Computed values

* Hf₃PtS₇Te [No. 160]: DFT-PBEsol calculated smallest direct gap 0.548 eV
* AlS [No. 58]: DFT-HSE06 calculated smallest direct gap 2.680 eV
* CH₅NO₂ [No. 7], at 2 GPa: r²SCAN+D3(BJ)-ATM calculated smallest direct gap 4.818 eV
* Sr₂ZnO₃ [No. 62]: DFT-r2SCAN calculated smallest direct gap 3.290 eV
* B-Ta₂O₅ [No. 15], -0.5% biaxial strain in the (001) plane: DFT-HSE06 calculated smallest direct gap 4.984 eV; vs lab value: unstrained Ta2O5 (Amm2): band gap = 4.0 eV (powder, diffuse reflectance)
* KNaTeBr₆ [No. 149], +1% uniaxial strain along [11-20], other dimensions held: B3PW91 calculated smallest direct gap 3.734 eV
* ordered Cs₀.₅K₀.₅LiTe [No. 99]: DD-RSH-CAM calculated smallest direct gap 3.537 eV
* AgTlI₂ [No. 140], at 2 GPa: DFT-PBEsol calculated smallest direct gap 0.992 eV